Computed values

crystal & symmetry & case & method & remark & result & experiment \\
\hline
Li$_3$Rh$_6$Si$_2$Ge & Immm & - & hybrid DFT (HSE06) & - & ΔH$_f$ -0.98 eV atom⁻¹ & - \\
lanthanum bromide & Cmcm & - & optB86b-vdW & - & computed energy band gap 2.73 eV & LaBr3 (P63/m): band gap = 5.9 eV \\
ordered Hg$_{0.25}$Zn$_{0.75}$S$_{0.25}$Se$_{0.75}$ & Cm & - & DFT-PBEsol & - & hole effective mass m$_h$* harmonically averaged over directions 0.166 m_e; G$_H$ 25.04 GPa; VRH Young's modulus 66.43 GPa; ν (Hill average) 0.327; longitudinal wave velocity of the polycrystalline aggregate 4.018 km/s & - \\
CaIrB & P-6m2 & - & DFT-PBEsol & - & bulk elastic modulus 124 GPa & - \\
KAgCdSeS & P-1 & - & SOGGA & - & ΔH$_f$ -0.59 eV atom⁻¹ & - \\
BaMg$_2$As$_2$O$_8$ & R-3 & under 6 GPa & DFT (r2SCAN) & - & volumetric strain -8.343 % & - \\
AgBiF4 & I41/amd & - & AK13 & - & orientationally averaged electronic relative permittivity ε$_r$,∞ 2.878; static refractive index n(0) averaged over directions 1.696; optical birefringence (extraordinary minus ordinary) 0.032 & - \\
MgIr3 & Imm2 & at 6 GPa & DFT (r2SCAN) & without LO-TO splitting & top zone-centre optical mode 355 1/cm & - \\
In2S3 & R-3m & - & optB86b-vdW & - & mean atomic volume 22.5 Å3/atom & In2S3 (R-3c): volume = 21.83 Å³/atom (diffraction) \\
Ag2ZnHfTe4 & I-4 & - & B3LYP & - & mean atomic volume 34.3 Å3/atom & - \\
ordered Cs$_{0.5}$Rb$_{0.5}$Te & Pmc2$_1$ & under biaxial strain of +2% in the (001) plane & PET-OMat-S+D3(BJ) (machine-learned potential) & - & total energy per atom referenced to zero strain 2.232 meV per atom; average in-plane stress (tensile positive) 0.402 GPa & - \\
ordered Cd$_{0.5}$Hg$_{0.5}$S$_{0.75}$Se$_{0.25}$ & Amm2 & - & PBE0-1/3+SOC & - & computed smallest direct gap 2.158 eV & - \\
CsTlInNbTe$_4$ & I222 & - & DFT (LDA) & - & m$_e$* 0.84 m_e & - \\
ordered K$_{0.25}$Rb$_{0.75}$ClF & Amm2 & - & hybrid DFT (HSE06) & doubtful: it includes the strain energy of another functional's geometry & E$_{mix}$ (ref. RbClF and KClF, both I4/mmm) 3.388 meV per atom & - \\
Ba$_2$LaNbO$_6$ & R-3 & fixed Ba$_2$LaBiO$_6$ cell & DFT-PBEsol & without LO-TO splitting & top zone-centre optical mode 707 1/cm & - \\
Ga$_4$B$_3$As$_7$ & R3m & - & r2SCAN+D3(BJ)-ATM & - & computed smallest direct gap 0.491 eV & - \\
Sr$_2$ScNbO$_6$ & Fm-3m & - & N12 & - & mean atomic volume 13.0 Å3/atom & - \\
CaSn$_2$ & P-3m1 & - & DFT (r2SCAN) & - & mean atomic volume 30.4 Å3/atom & - \\
Eu$_4$PtPd & C2/m & - & DFT-PBEsol & - & lowest zone-center optical phonon frequency (negative if imaginary) 25.09 1/cm & - \\
Mn4ZnAl & Cmmm & - & DFT-PBEsol & - & θ$_D$^el 599.5 K & - \\
In$_3$PAs$_2$ & Cmc2$_1$ & - & GFN1-xTB (tight binding) & without LO-TO splitting & top zone-centre optical mode 335 1/cm & - \\
LiTiRhPb & F-43m & - & PET-OMAD-S+D3(BJ) (machine-learned potential) & without LO-TO splitting & top zone-centre optical mode 400 1/cm & - \\
InAl3P3Sb & R3m & - & DFT-PBEsol & - & elastic constant C$_{13}$ 38.73 GPa; elastic constant C$_{33}$ 138.0 GPa; elastic constant C$_{44}$ 31.75 GPa; ν (Hill average) 0.279; hardness (Vickers, empirical estimate) 5.530 GPa; longitudinal wave velocity of the polycrystalline aggregate 5.757 km/s & - \\
Mo3Rh2Co & P-6m2 & - & PBEsol+SOC & - & magnetic moment per atom 0.07 μB/atom & - \\